Calculated properties

[LDA] wurtzite ZnO [P63mc], (10-10) surface, 5.6 Å film: VBM depth below vacuum = 6.32 eV [experimental value: ionisation energy 7.82 eV ((10-10) face)]
[LDA] InGaAlP3 [No. 156], (11-20)-oriented surface, t_film = 5.9 Å: VBM depth below vacuum = 5.65 eV
[PBE] ScCoTe [F-43m], (110) surface, 6.4 Å film: VBM depth below vacuum = 3.55 eV
[PBEsol] GaAlAs2 [No. 8], (0 1 0)-oriented surface, t_film = 10.1 Å: VBM depth below vacuum = 5.16 eV
[PBE+D3(BJ)] In2SeS [R3m], sheet, 4 layers (remark: doubtful): VBM depth below vacuum = 5.32 eV
[PBE] CdTe, (10-10)-oriented film, thickness of about 12 Å, with substitution of the outermost Te by S: VBM depth below vacuum = 5.45 eV
[rev-vdW-DF2] Al4P3As [No. 8], (0 1 0)-oriented surface, t_film = 9.8 Å: VBM depth below vacuum = 5.77 eV
[HSE06@PBE] LaSi2NbO8 [No. 119], (1 0 0)-oriented surface, t_film = 6.9 Å: VBM depth below vacuum = 8.32 eV
[HSE06@PBE] YNbO4 [No. 13], (0 0 1)-oriented surface, t_film = 10.6 Å: VBM depth below vacuum = 8.41 eV
[revPBE+D3(BJ)] fluorite CdF2, (1 1 1)-oriented surface, t_film = 12.7 Å: VBM depth below vacuum = 8.14 eV [experimental value: CdF2 (Fm-3m): ionisation energy 11.7 eV (photoemission threshold, Ar-sputtered and annealed surface, UPS)]
[optB86b-vdW] SnBiSbTe4 [No. 166], 2D sheet, 1L nanosheet: VBM depth below vacuum = 5.10 eV
[PBE+D3(BJ)] Ge2CO2 [I-4m2], sheet, 5 layers: VBM depth below vacuum = 7.51 eV
[PBE] β-Ge3N4, (0001)-oriented surface, t_film = 4.6 Å: VBM depth below vacuum = 6.07 eV
[HSE06@PBE] B6N3AsP2 [No. 157], (10-10)-oriented surface, t_film = 13.0 Å: VBM depth below vacuum = 4.30 eV
[revPBE] HfSiO4 [No. 31], (1 0 0)-oriented surface, t_film = 7.5 Å: VBM depth below vacuum = 5.91 eV
[HSE06] In2Sb2Te5Se, sheet (remark: doubtful): VBM depth below vacuum = 5.19 eV
[LDA] As [Cmce], sheet, 2 layers: VBM depth below vacuum = 4.36 eV
[PBE] NaFeF3 [No. 63], (1 1 0)-oriented surface, t_film = 6.0 Å: VBM depth below vacuum = 3.91 eV
[r2SCAN] Al4Te2SeS, 2D sheet (remark: doubtful): VBM depth below vacuum = 5.41 eV
[PBE] Li2CoTiO4 [No. 12], (0 1 0)-oriented surface, t_film = 5.9 Å: VBM depth below vacuum = 4.66 eV
[LDA] 1T-SnSSe, 2D sheet, 2L (remark: doubtful): VBM depth below vacuum = 6.09 eV
[PBEsol] wolframite-type ScTaO4, (0 0 1)-oriented surface, t_film = 5.2 Å: VBM depth below vacuum = 6.86 eV
[SCAN] diamond-cubic Ge [Fd-3m], (110) surface, 4.0 Å film, hydrogen-capped: VBM depth below vacuum = 5.10 eV
[HSE06] rhombohedral Sb2Te3 [No. 166], 2D sheet, 1L nanosheet: VBM depth below vacuum = 5.25 eV
[PBE+D3(BJ)] BiSbTe3 [R3m], sheet, 3 layers (remark: doubtful): VBM depth below vacuum = 4.80 eV
[HSE06@PBE] HfZrO4 [P21/m], (010) surface, 3.6 Å film: VBM depth below vacuum = 7.39 eV
[PBE] LiNbO3, (10-11)-oriented film, around 9 Å in thickness: VBM depth below vacuum = 7.32 eV
[PBE] ScInGa2O6 [No. 164], (10-10)-oriented surface, t_film = 11.5 Å: VBM depth below vacuum = 6.41 eV
[HSE03] SnGe2Te3 [No. 8], (0 1 0)-oriented surface, t_film = 6.4 Å: VBM depth below vacuum = 4.79 eV
[HSE03] Sr2ZrSnO6 [No. 127], (1 0 0)-oriented surface, t_film = 8.7 Å: VBM depth below vacuum = 6.80 eV
[LDA] rhombohedral WS2, 2D sheet, 3L (remark: doubtful): VBM depth below vacuum = 5.16 eV [experimental value: WS2 (R3m): ionisation energy 5.74 eV (film, 1 layer)]
[r²SCAN+rVV10] CsI3 [No. 62], (0 1 0)-oriented surface, t_film = 10.2 Å: VBM depth below vacuum = 5.82 eV